{"formula": "Mg6ZrS8", "sg": "Fm-3m", "xc": "DFT (PBEsol)", "static k value": 17.6}
{"formula": "VZn2", "sg": "P6/mmm", "xc": "MS2", "remark": "not the ground state; doubtful: it includes the strain energy of another functional's geometry", "formation energy [eV atom⁻¹]": 0.05}
{"formula": "Ir7Cu", "sg": "Fm-3m", "xc": "GFN1-xTB (tight binding)", "atomic volume [A^3/atom]": 15.0}
{"formula": "HfNb2C", "sg": "Cmmm", "xc": "DFT-LDA", "electronic density of states near the Fermi level (within about 0.2 eV) [states/eV per atom]": 0.554, "⟨vF⟩ [10⁵ m/s]": 3.382}
{"formula": "Lu2RhNi", "sg": "P4/mmm", "xc": "DFT (PBEsol)", "remark": "doubtful", "electronic density of states near the Fermi level (within about 0.2 eV) [states/eV per atom]": 0.475}
{"formula": "Mg3Ga2O6", "sg": "R3m", "case": "at the lattice parameters of Mg3In2O6", "xc": "HSE06 hybrid DFT", "calculated direct band gap [eV]": 3.269}
{"formula": "KZnHgGaSe4", "sg": "I-4", "xc": "evGW0@PBEsol", "calculated electronic band gap [eV]": 1.12}
{"formula": "Mg4HgO5", "sg": "I4/m", "xc": "DFT-LDA", "atomic volume [A^3/atom]": 10.2}
{"formula": "CGe5Si2", "sg": "P3m1", "xc": "r²SCAN-L", "remark": "doubtful: it includes the strain energy of another functional's geometry", "formation energy [eV atom⁻¹]": 0.31}
{"formula": "ZrHf3C4", "sg": "Cmmm", "xc": "r2SCAN meta-GGA", "atomic volume [A^3/atom]": 12.6}
{"formula": "nitrogen", "sg": "C2/c", "xc": "rVV10", "shortest N nearest-neighbour distance [angstrom]": 1.104, "first-shell N bond distance (max.) [angstrom]": 1.104}
{"formula": "Be4Te3O", "sg": "P-43m", "xc": "HSE06 hybrid DFT", "remark": "doubtful: it includes the strain energy of another functional's geometry", "ΔE_mix vs. F-43m BeTe and F-43m BeO [meV atom⁻¹]": 433.0}
{"formula": "Zr2GeN", "sg": "P63/mmc", "xc": "DFT (PBEsol)", "formation energy [eV atom⁻¹]": -1.33}
{"formula": "cadmium orthostannate", "sg": "C2/m", "xc": "r2SCAN meta-GGA", "atomic volume [A^3/atom]": 13.3, "expt.": "Cd2SnO4 (Pbam): volume = 12.51 Å³/atom (diffraction)"}
{"formula": "Ti3Ag5", "sg": "Amm2", "xc": "DFT-LDA", "magnetic moment [Bohr magnetons per atom]": 0.24}
{"formula": "PtCu", "sg": "Pmma", "xc": "r2SCAN meta-GGA", "formation energy [eV atom⁻¹]": -0.13}
{"formula": "Sr2MgCu", "sg": "P4mm", "xc": "OFR2", "electronic density of states near the Fermi level (within about 0.2 eV) [states/eV per atom]": 0.555, "⟨vF⟩ [10⁵ m/s]": 4.760}
{"formula": "Sb4Se3", "sg": "R-3m", "case": "uniaxially strained by +2% along [1-100]", "xc": "rVV10", "strain energy per atom [meV atom⁻¹]": 1.961, "applied uniaxial stress (σ > 0 for tension) [GPa]": 1.058}
{"formula": "Al2InGaAsSb3", "sg": "Amm2", "case": "at the lattice parameters of Al2InGaPSb3", "xc": "r2SCAN meta-GGA", "remark": "without LO-TO splitting", "highest phonon wavenumber at q = 0 (without LO–TO splitting) [cm-1]": 333}
{"formula": "MnFe2Ni", "sg": "I4/mmm", "case": "+1% biaxial strain in the (001) plane", "xc": "HSE12s", "remark": "doubtful", "average in-plane stress (σxx + σyy)/2 (tensile > 0) [GPa]": 1.801}
{"formula": "BeZn4S5", "sg": "I-4m2", "case": "-1.2% (001) biaxial strain", "xc": "HSE06 hybrid DFT", "calculated direct band gap [eV]": 3.683, "strain energy per atom [meV atom⁻¹]": 1.807, "average in-plane stress (σxx + σyy)/2 (tensile > 0) [GPa]": -1.304}
{"formula": "V3IrGeSi3", "sg": "R3", "case": "at the lattice parameters of Co3IrGeSi3", "xc": "DFT (PBEsol)", "remark": "without LO-TO splitting", "highest phonon wavenumber at q = 0 (without LO–TO splitting) [cm-1]": 534}
{"formula": "HgGeSb2", "sg": "R-3m", "xc": "HSE06 hybrid DFT", "formation energy [eV atom⁻¹]": 0.17}
{"formula": "LuTa2Ru3", "sg": "P4/mmm", "xc": "OFR2", "electronic density of states near the Fermi level (within about 0.2 eV) [states/eV per atom]": 0.769}
{"formula": "LaGe2NbO8", "sg": "I-4m2", "xc": "v2-sregTM", "remark": "doubtful", "hole effective mass (harmonic mean over directions) [m_e]": 0.886}
{"formula": "TaIr", "sg": "Cmmm", "xc": "DFT (PBEsol)", "formation energy [eV atom⁻¹]": -0.54}
{"formula": "GeSiC2", "sg": "R3m", "case": "under +2.4% shear between [1-100] and [0001]", "xc": "GFN1-xTB (tight binding)", "strain energy per atom [meV atom⁻¹]": 1.894, "shear stress [GPa]": 2.054}
{"formula": "TaMo2N", "sg": "C2/m", "xc": "r2SCAN meta-GGA", "electronic density of states near the Fermi level (within about 0.2 eV) [states/eV per atom]": 0.494, "⟨vF⟩ [10⁵ m/s]": 5.263}
{"formula": "Sc2YAlO6", "sg": "R-3", "xc": "PET-OMAD-S (machine-learned potential)", "shear modulus (VRH average) [GPa]": 84.07, "E_VRH [GPa]": 213.1, "elastic tensor component C11 [GPa]": 340.3, "elastic tensor component C12 [GPa]": 129.3, "elastic tensor component C13 [GPa]": 64.17, "elastic tensor component C33 [GPa]": 226.1}
{"formula": "Zr2NiPb", "sg": "P21/m", "case": "at the lattice parameters of Zr2NiGe", "xc": "HSE06 hybrid DFT", "remark": "without LO-TO splitting", "highest phonon wavenumber at q = 0 (without LO–TO splitting) [cm-1]": 256}
{"formula": "BaCa3Ge8", "sg": "R32", "case": "uniaxially strained by -1.5% along [0001]", "xc": "PET-MAD-S 1.6 (machine-learned potential)", "atomic volume [A^3/atom]": 24.7}
{"formula": "La2Mn2O3Te2", "sg": "I4/mmm", "case": "-2.4% (100) biaxial strain", "xc": "PBEsol+SOC", "magnetic moment [Bohr magnetons per atom]": 0.00}